First-principles data

| Formula | Symmetry | Case | Theory | Remark | Result | experiment |
|---|---|---|---|---|---|---|
| triclinic CsKSb$_{2}$STe$_{2}$Se | P1 | - | TPSS | doubtful: it includes the strain energy of another functional's geometry | energy of formation -0.64 eV/atom | - |
| monoclinic MgZn$_{3}$Hg$_{2}$S$_{5}$Se | Cm | - | HSE06 | - | calculated band gap 1.65 eV | - |
| inverse Heusler Mn$_{2}$NiGa | F$\bar{4}$3m | - | HSEsol | without LO-TO splitting | top optical phonon 270 cm-1 | - |
| cubic Fr$_{2}$PdH$_{6}$ | Fm$\bar{3}$m | at 3 GPa | RS-DDH | - | calculated band gap 5.39 eV | - |
| rhombohedral B$_{4}$PAs$_{2}$Sb | R3m | +0.5% biaxial strain in the (11-20) plane | HSE06 | - | strain normal to the (11-20) plane -0.141 % | - |
| orthorhombic MgCr$_{2}$O$_{5}$ | Cmcm | - | AM05 | - | density of states within about 0.4 eV of the Fermi level 0.356 states/eV per atom; spin polarisation near the Fermi level 89.09 %; largest spin moment on one atom 1.931 μB | - |
| cubic PdCu$_{4}$Sn | F$\bar{4}$3m | - | PET-OMat-S (machine-learned potential) | - | volume 14.1 Å³/atom | - |
| tetragonal Ti$_{2}$ZnGa | I4/mmm | - | r2SCAN | - | density 6.268 g/cm³; mean distance to the nearest neighbour 2.766 Å; lattice constant a 4.000 Å; lattice constant c 7.643 Å; mean distance from the Ga site to its 12 nearest neighbours 2.787 Å | - |
| orthorhombic CaCuO$_{2}$ | Cmmm | - | r2SCAN | - | lattice constant a 5.420 Å; lattice constant b 5.422 Å; lattice constant c 3.165 Å; density 4.843 g/cm³; mean distance to the nearest neighbour 2.059 Å; mean distance from Cu to its 4 nearest neighbours 1.917 Å | - |
| rhombohedral perovskite LaCuO$_{3}$ | - | +1.2% uniaxial strain along [11-20] | WC | - | volume 11.4 Å³/atom | unstrained LaCuO3 (R-3c): volume 11.54 Å³/atom (diffraction) |
| trigonal RbGeSbI$_{6}$ | P312 | - | r2SCAN | - | hole mass (harmonic mean over directions) 3.411 m_e | - |
| tetragonal TiPtPd$_{2}$ | P4/mmm | - | r2SCAN | - | resistivity times mean free path, ρλ (in the basal plane) 33.54 10⁻¹⁶ Ω m²; resistivity times mean free path, ρλ (along c) 42.65 10⁻¹⁶ Ω m² | - |
| orthorhombic Hf$_{2}$TiZr$_{6}$Ag$_{3}$ | Cmmm | +3% biaxial strain in the (001) plane | WC | - | calculated band gap 0.00 eV | - |
| Rb2CuBr3Cl | Amm2 | - | MACE-MPA-0 (machine-learned potential) | not the ground state | energy of formation -1.35 eV/atom | - |
| CuNiIn3 | P3m1 | on the lattice of PdNiIn3 | r2SCAN | - | phonon-limited resistivity at 300 K 8.1 μΩ cm | - |
| trigonal HfTiSn$_{2}$C$_{4}$ | P3m1 | -2% biaxial strain in the (11-20) plane | PBEsol | doubtful | mean electronic relative permittivity 12.24; long-wavelength refractive index (mean over directions) 3.499 | - |
| hexagonal molybdenum(IV) selenide (MoSe$_{2}$) | P$\bar{6}$m2 | - | revPBE0 | - | calculated smallest direct gap 2.674 eV | MoSe2 (2H, P63/mmc): smallest direct gap 1.69 eV (single crystal, 77 K, A exciton series limit, E perpendicular to c, exciton absorption series) |
| monoclinic PtGeSTe | C2/m | - | HSE06 | - | energy of formation -0.15 eV/atom | - |
| orthorhombic TiMoP | Pmmn | - | PBEsol | without LO-TO splitting | top optical phonon 399 cm-1 | - |
| monoclinic ZrSnO$_{4}$ | C2/c | - | r2SCAN | - | mean electronic relative permittivity 4.701; long-wavelength refractive index (mean over directions) 2.168 | - |
| Mg2SeTe | R-3m | - | PBEsol | - | hole mass (harmonic mean over directions) 0.298 m_e; shear modulus (Hill average) 37.67 GPa; Young's modulus (Hill average) 92.53 GPa; elastic constant C11 106.1 GPa; elastic constant C12 31.35 GPa | - |
| tetragonal indium monoantimonide (InSb) | I4/m | on the lattice of InBi | r2SCAN | without LO-TO splitting | top optical phonon 117 cm-1 | unstrained InSb (zincblende, F-43m): highest zone-centre phonon 179.6 cm⁻¹ (300 K, polarized micro-Raman) |
| hexagonal silver monochloride (AgCl) | P6$_{3}$/mmc | - | vdW-DF3-opt1 | - | volume 20.2 Å³/atom | AgCl (Fm-3m): volume 21.33 Å³/atom (diffraction) |
| tetragonal SrMgZnN$_{2}$ | I4mm | - | MACE-MPA-0 (machine-learned potential) | - | lowest optical phonon at the zone centre (negative if imaginary) -212.9 cm⁻¹ | - |